NaTbTe2 (R-3m): calculated and measured properties

Lattice constant c
- calculated, GGA-PBEsol: 22.25 Å
- expt.: 22.456 Å (alpha-NaFeO2 type, rhombohedral, 300 K, synchrotron powder XRD)

Lattice constant a
- calculated, GGA-PBEsol: 4.39 Å
- expt.: 4.411 Å (alpha-NaFeO2 type, rhombohedral, 300 K, synchrotron powder XRD)